Formula, Space group, System, Theory, Remark, Result, measured
stannite Cu2ZnGeS4, I-42m, "W substituting for Zn, 1 in 4", r2SCAN, -, substitutional energy 3.18 eV, -
NaNbO3, "R3c, #161", "neutral O-site vacancy (V_O), 40-atom cell", r2SCAN, "doubtful: the moment doesn't fit the electron count, so bands are partly filled on this k-mesh", total magnetic moment per cell 1.111 μB; maximum atom-resolved spin moment 0.112 μB, -
Na4UO5, I4/m, "(001) surface, 9.2 Å film", HSE06, -, nearest-neighbor distance averaged over all atoms 2.152 Å; vertical distance between the film's topmost and bottommost nuclei 7.054 Å; shortest nearest-neighbor distance 1.972 Å, -
Al3Ca2Rh, "R-3m, #166", "neutral Rh-site vacancy (V_Rh), 24-atom cell", r2SCAN, -, mean density of states in a window of roughly ±0.4 eV centred on E_F 0.480 states/eV per atom, -
Al4C6Hf2Zr, "R-3m, #166", "Sn on the Al site (Sn_Al) (site 1 of 2), 1 in 16", r2SCAN+SOC, -, mean density of states in a window of roughly ±0.4 eV centred on E_F 0.112 states/eV per atom, -
AlAuNb (11-20) surface, "P-6m2, #187", 10.9 Å film, r2SCAN, -, nearest-neighbor distance averaged over all atoms 2.646 Å; vertical distance between the film's topmost and bottommost nuclei 8.985 Å; shortest nearest-neighbor distance 2.471 Å, -
AlCoTi (001) surface, "Cmcm, #63", 10.0 Å film, MS-PBEl, -, mean density of states in a window of roughly ±0.2 eV centred on E_F 0.815 states/eV per atom, -
AuGaMg2Sr, "I4mm, #107", "neutral Au-on-Ga antisite (Au_Ga), 25-atom cell, from the pure elements", r2SCAN, -, formation enthalpy -0.80 eV, -
orthorhombic P2Si, "Pnma, #62", "Ge on the P site (Ge_P) (site 1 of 4), 1 in 32", HSE06+D3(BJ), doubtful, theoretical width of the largest electronic gap close to E_F 0.889 eV, "undoped P2Si (Pnma): optical gap = 2.06 eV (5.5 K, A-exciton photoluminescence)"
Ge3SeSn2Te4 (100) surface, "Imm2, #44", 8.4 Å film, HSE12s, -, theoretical lowest direct bandgap 0.604 eV, -
SSe2Sr3 (010) surface, "Immm, #71", 12.3 Å film, BLYP, doubtful: it includes the strain energy of another functional's geometry, specific surface energy 0.25 J m⁻², -
beta-Ge3N4, "P63/m, #176", "Be on the Ge site (Be_Ge), 1 in 18", r2SCAN, doubtful: two programs disagree under PBEsol, total magnetic moment per cell 2 μB, -